{"formula": "Zn₇FeScO₁₀", "sg": "Pm", "xc": "r2SCAN+U", "bulk modulus [GPa]": 157}
{"formula": "PrNd₃", "sg": "I4/mmm", "xc": "r2SCAN", "bulk modulus [GPa]": 33}
{"formula": "anti-CdI2-type dititanium oxide", "xc": "r2SCAN", "bulk modulus [GPa]": 198}
{"formula": "NaCaP", "sg": "P4/nmm", "xc": "r2SCAN", "bulk modulus [GPa]": 45}
{"formula": "AgNi₄O₅", "sg": "C2/m", "xc": "r2SCAN+U", "bulk modulus [GPa]": 193}
{"formula": "α-Na₂PtO₃", "sg": "C2/c", "xc": "r2SCAN", "bulk modulus [GPa]": 110}
{"formula": "Li6Mn2O5F3", "sg": "Cc", "xc": "r2SCAN+U", "bulk modulus [GPa]": 99}
{"formula": "troilite (iron(II) sulfide)", "sg": "P-62c", "xc": "r2SCAN+rVV10", "bulk modulus [GPa]": 90, "experiment": "bulk modulus 73 GPa (300 K, compression data)"}
{"formula": "FeRuO₄", "sg": "P2₁/c", "xc": "r2SCAN", "bulk modulus [GPa]": 191}
{"formula": "Ta₂WMn₅Al", "sg": "Imma", "xc": "r2SCAN", "bulk modulus [GPa]": 143}
{"formula": "LaMgAlTe₄", "sg": "I-4", "xc": "r2SCAN+rVV10", "bulk modulus [GPa]": 37}
{"formula": "LuFe4Si2", "sg": "Pnnm", "xc": "r2SCAN", "bulk modulus [GPa]": 136}
{"formula": "Mn₂Fe₂O₇", "sg": "Fd-3m", "xc": "r2SCAN", "bulk modulus [GPa]": 229}
{"formula": "Ti₂V₃S₆", "sg": "R-3", "xc": "r2SCAN", "bulk modulus [GPa]": 93}
{"formula": "Ti₄ON₄", "sg": "Cm", "xc": "r2SCAN", "bulk modulus [GPa]": 241}
{"formula": "Al₂Si₂O₇", "sg": "C2/m", "xc": "r2SCAN", "bulk modulus [GPa]": 195}
{"formula": "NaBiSn2Te4", "sg": "P4/mmm", "xc": "r2SCAN+rVV10", "bulk modulus [GPa]": 47}
{"formula": "SrMnN₂", "sg": "P2₁", "xc": "r2SCAN", "bulk modulus [GPa]": 114}
{"formula": "Sr₂VO₄", "sg": "I4/mmm", "xc": "r2SCAN+U", "bulk modulus [GPa]": 135}
{"formula": "CoTiN", "sg": "P4/nmm", "xc": "PBEsol", "bulk modulus [GPa]": 253}
{"formula": "MnFeSi", "sg": "Pnma", "xc": "r2SCAN", "bulk modulus [GPa]": 169}
{"formula": "V₄MnFe₂", "sg": "C2/m", "xc": "r2SCAN", "bulk modulus [GPa]": 125}
{"formula": "LiCr₅As₆", "sg": "Pnnm", "xc": "r2SCAN", "bulk modulus [GPa]": 92}
{"formula": "Sr2FeSi2O7", "sg": "P-421m", "xc": "r2SCAN+U", "bulk modulus [GPa]": 93}